Simulation summary

[PBEsol] Cu3Sn [P63/mmc], -2% biaxial strain in the (0001) plane: density of states N(E) averaged over approximately EF ± 0.2 eV = 0.251 states/eV per atom
[PBE+D3(BJ)] GeSSe [No. 156]: a-axis lattice constant = 3.509 angstrom, c-axis length = 5.842 angstrom, calculated density = 4.896 g/cm³, mean nearest-neighbour distance = 2.480 angstrom; vs measured: GeSSe (β): density 3.6 g/cm³ (after shock compression)
[PBEsol] ZrIr3Si3Ge [No. 6]: V/N = 15 Å³ per atom
[SevenNet-0 (machine-learned potential)] HfTaMoSi6 [No. 3], +3.6% biaxial strain in the (100) plane, other dimensions held: energy relative to the unstrained structure = 41.64 meV/atom, average in-plane stress (tensile positive) = 11.49 GPa
[revPBE] IrAl2 [No. 123]: density of states N(E) averaged over approximately EF ± 0.2 eV = 0.315 states/eV per atom, mean Fermi speed = 8.613 10⁵ m/s
[PBEsol] SrAg2Si2 [I4/mmm], +3% biaxial strain in the (001) plane: lowest zone-center optical phonon frequency (negative if imaginary) = 72.28 cm-1
[rev-vdW-DF2] PtPdSe4 [No. 14]: theoretical band gap Eg = 0.0 eV
[PBEsol] TiAl3-type VPd3, -2.4% biaxial strain in the (001) plane: V/N = 14 Å³ per atom; vs measured: unstrained VPd3 (I4/mmm): volume 14.34 Å³/atom (diffraction)
[PBEsol] cubic perovskite PbTiO3, started as Pm-3m: mean nearest-neighbour distance = 2.123 angstrom, a-axis lattice constant = 3.921 angstrom, minimum distance from Pb to any other atom = 2.773 angstrom; vs measured: a = 3.97 Å (cubic)
[MACE-MPA-0 (machine-learned potential)] Li3TlTe3 [No. 221], +1% biaxial strain in the (111) plane: V/N = 32 Å³ per atom
[GFN1-xTB (tight binding)] B2NP [No. 187] (remark: doubtful: it relaxed to a cell whose proportions differ from the given one's by over 8%): c44 = 4.26 GPa, Poisson's ratio νH in the Hill approximation = 0.423
[PET-OMat-S (machine-learned potential)] HfReS2Se2 [No. 156] (remark: doubtful: it includes the strain energy of another functional's geometry): formation energy = -0.7 eV per atom